compound, space group, system, experimental value, method, remark, volume [Å³/atom]
ZnHg₂PbSe₄, "R3m, #160", -, -, r²SCAN, -, 29.9
CoVTa₅Sb, "Pmm2, #25", -, -, SevenNet-l3i5 (machine-learned potential), -, 17.1
SnBa₂O₂Se₂, "P2₁/m, #11", -, -, SevenNet-0 (machine-learned potential), -, 25.9
RuTeCl, "P1̄, #2", "P1̄-ordered, unlike-pair fraction 62%", -, r2SCAN+rVV10, -, 23.2
RaLi₂GeSe₄, "I4̄2m, #121", -, -, GGA-PBEsol, -, 26.0
MgCu4In, F-43m, -, -, GGA-PBEsol, -, 14.1
Sn5Ge2Si3, Imm2, -, -, vdW-DF2, -, 31.2
Pd₁₈Ta₂InCd₃, "I4mm, #107", -, -, GGA-PBEsol, -, 15.3
niobium carbide (NbC), "P6̄m2, #187", -, NbC (Fm-3m): volume 11.16 Å³/atom (diffraction), HSE06, -, 11.4
CoMn₅, "Amm2, #38", -, -, SevenNet-0 (machine-learned potential), -, 10.9
C₂H₁₂F₆N₆Ti, "C2/m, #12", -, -, rVV10, -, 9.7
Co2PtAl4, R-3m, R-3m order with 50% unlike pairs, -, r²SCAN, -, 13.6
NiPdCo, "Imm2, #44", -, -, GGA-PBEsol, -, 11.9
AgRu₃Ti₈, "P4/mmm, #123", -, -, HSE12s, -, 15.6
InAg₆Ni₃Sb, "Cm, #8", -0.5% uniaxial strain parallel to [010], -, HSE06, -, 16.3
NiPd₂Mn, "P4/mmm, #123", -, -, GGA-PBEsol, not the ground state, 13.4
ordered ZnS₀.₈Te₀.₂, "I4̄, #82", -, -, SevenNet-0 (machine-learned potential), -, 21.9
zirconium nitride bromide (ZrNBr), "R3̄m, #166", -, ZrNBr (Pmmn): volume 21.37 Å³/atom (diffraction), LDA, -, 17.9
AlScLa₂O₆, "R3̄, #148", -, -, r²SCAN, -, 12.1
W₃Se₄STe, "Cm, #8", at a pressure of 1 GPa, -, LDA, -, 19.8
WMoS4, Cmm2, -, -, optB88-vdW, -, 18.7
FeMn, "Pm3̄m, #221", -, -, r²SCAN, doubtful, 13.3
In₂CdPd₃Y₃, "Amm2, #38", -, -, GGA-PBEsol, -, 21.0
hexagonal zirconium monoxide, -, "biaxial ε∥ = +1%, (0001) plane", unstrained ZrO (Fm-3m): volume 12.33 Å³/atom (diffraction), r²SCAN, -, 13.1